First-principles data

[r2SCAN meta-GGA] Hg4ZnSe2Te3 (I-4m2, no. 119), on the lattice of CdHg4Se2Te3: nearest-neighbor distance averaged over all atoms = 2.742 angstrom, average distance from the Zn site to its 4 nearest neighbors = 2.709 angstrom
[HSE06 hybrid DFT] HfTiB4 (Pmmm): Θ_D (elastic) = 889.3 K
[rev-vdW-DF2] CdI2-type SiS2 (P-3m1): formation enthalpy = -0.7 eV/atom; vs experimental value: SiS2 (Ibam): formation enthalpy -250.6 kJ/mol (298 K)
[MACE-MPA-0+D3(BJ) (machine-learned potential)] InSc2Y3N6 (C2/m, no. 12): cell volume per atom = 13 Å^3/atom
[vdW-DF] CoFeTiSi (F-43m, no. 216): magnetic moment per atom = 0.2 μB per atom; vs experimental value: saturation moment per atom 0.3108 μB (magnetometry)
[HSE06 hybrid DFT] Mg3CdSSeTe2 (Cm) (remark: doubtful): harmonic average of the effective mass of holes over crystal directions = 0.512 mₑ
[DFT (PBEsol)] In3Al2P4Bi (R3m, no. 160): bulk modulus K = 63 GPa
[DFT (PBEsol)] lutetium niobate (P4/nbm, no. 125): computed bandgap energy = 3.5 eV
[HSE06 hybrid DFT] sodium tetrafluoroaurate (I4/mcm, no. 140): computed bandgap energy = 4.2 eV
[PET-OMat-S (machine-learned potential)] CuPtRhTa (F-43m, no. 216): lowest Γ-point phonon frequency excluding acoustic modes (imaginary reported as negative) = 115.8 cm⁻¹
[HSE06 hybrid DFT] PbSiS2Se2 (C2, no. 5), on the lattice of GeSiS2Se2: computed bandgap energy = 1.1 eV
[HSE06 hybrid DFT] SnRbK3GeAs4 (P1, no. 1): theoretical density = 3.439 g/cm3, nearest-neighbor distance averaged over all atoms = 2.876 angstrom, a = 6.812 angstrom, lattice parameter b = 7.242 angstrom, c = 8.391 angstrom, mean bond length at the Ge site for 4-fold coordination = 2.472 angstrom